DFT results

Within HISS, YMoGe [P4/nmm] (remark: doubtful; without LO-TO splitting) is found to have a highest Γ-point phonon frequency of 271 cm⁻¹.
Te4As3PI4 [P3m1] was studied in r²SCAN+D3(BJ) (remark: without LO-TO splitting), where its highest Γ-point phonon frequency equals 258 cm⁻¹.
chalcostibite CuSbS2 (uniaxial strain ε = +1.5% along [100]) was studied in r2SCAN (remark: without LO-TO splitting), where its highest Γ-point phonon frequency equals 338 cm⁻¹. When CuSbS2 (chalcostibite, Pnma) is measured, the highest zone-centre phonon is 335 cm⁻¹ (film, Raman).
Within MACE-MPA-0+D3(BJ) (machine-learned potential), Sb4Se3 [#166] (uniaxial strain ε = +1% along [1-100]) (remark: without LO-TO splitting) is found to have a highest Γ-point phonon frequency of 176 cm⁻¹.
Within PET-OMat-S (machine-learned potential), Hf2MgN (hafnium magnesium nitride) [#63] (in the Hf2ZnN lattice) (remark: without LO-TO splitting) is found to have a highest Γ-point phonon frequency of 565 cm⁻¹.
In8P5Sb3 [Pm] was studied in r2SCAN (remark: without LO-TO splitting), where its highest Γ-point phonon frequency equals 322 cm⁻¹.
Within PBEsol, Ba2ZrPbO6 (barium zirconium lead oxide) [#225] (uniaxial strain ε = -0.5% along [111]) (remark: without LO-TO splitting) is found to have a highest Γ-point phonon frequency of 749 cm⁻¹.
Mg5SSe4 [#71] (at a pressure of 4 GPa) was studied in PBEsol (remark: without LO-TO splitting), where its highest Γ-point phonon frequency equals 330 cm⁻¹.
Within PBEsol, In4BPAs4 [#44] (remark: without LO-TO splitting) is found to have a highest Γ-point phonon frequency of 478 cm⁻¹.
Within PBEsol, the Ta-Ir-Ga compound TaIrGa5 [#123] (remark: without LO-TO splitting) is found to have a highest Γ-point phonon frequency of 249 cm⁻¹.
Ag2ZnSnS4 [I-42m] (+1.5% biaxial strain in the (001) plane, other dimensions held) was studied in r2SCAN (remark: without LO-TO splitting), where its highest Γ-point phonon frequency equals 324 cm⁻¹.
Within HSE06+D3, γ-InSe [#160] (remark: without LO-TO splitting) is found to have a highest Γ-point phonon frequency of 230 cm⁻¹. Experimentally, it has a highest zone-centre phonon of 227 cm⁻¹ (gamma (layered), Raman).
Ga2Al4N3As3 [#25] was studied in PET-OMAD-S (machine-learned potential) (remark: without LO-TO splitting), where its highest Γ-point phonon frequency equals 604 cm⁻¹.
Within r2SCAN, BaPdGe3 [I4mm] (-2% uniaxial strain along [110]) (remark: without LO-TO splitting) is found to have a highest Γ-point phonon frequency of 206 cm⁻¹.
Within PBE0, zircon GdVO4 (remark: without LO-TO splitting) is found to have a highest Γ-point phonon frequency of 931 cm⁻¹. In experiments on it, the highest zone-centre phonon is 884 cm⁻¹ (Raman).
InAl3P2As2 [#25] was studied in r2SCAN (remark: without LO-TO splitting), where its highest Γ-point phonon frequency equals 433 cm⁻¹.
Within HSE06+D3, MgSnO2 (magnesium tin oxide) [#107] (+1% equibiaxial strain in (100), other strain components zero) (remark: without LO-TO splitting) is found to have a highest Γ-point phonon frequency of 581 cm⁻¹.
the Cr-Pd compound Cr4Pd [#69] (in the V4Pd lattice) was studied in PET-OMat-S (machine-learned potential) (remark: without LO-TO splitting), where its highest Γ-point phonon frequency equals 248 cm⁻¹.
Nb2Pd [I4/mcm] (on the lattice of Nb2Ni) was studied in PBEsol (remark: without LO-TO splitting), where its highest Γ-point phonon frequency equals 407 cm⁻¹.
Within PBEsol, LuScV2O8 (lutetium scandium vanadium oxide) [#119] (remark: without LO-TO splitting) is found to have a highest Γ-point phonon frequency of 924 cm⁻¹.
Within PBEsol, ZrF4 (zirconium fluoride) [#43] (remark: without LO-TO splitting) is found to have a highest Γ-point phonon frequency of 657 cm⁻¹.
the Ba-Pd-Ga compound BaPd3Ga2 [#191] was studied in PBEsol (remark: without LO-TO splitting), where its highest Γ-point phonon frequency equals 224 cm⁻¹.
Within r2SCAN, Ac4N2Se3 [#12] (remark: without LO-TO splitting) is found to have a highest Γ-point phonon frequency of 532 cm⁻¹.
Within PBEsol, Mg4ZnS2Se3 [#44] ((001) plane strained biaxially by +0.75%) (remark: without LO-TO splitting) is found to have a highest Γ-point phonon frequency of 361 cm⁻¹.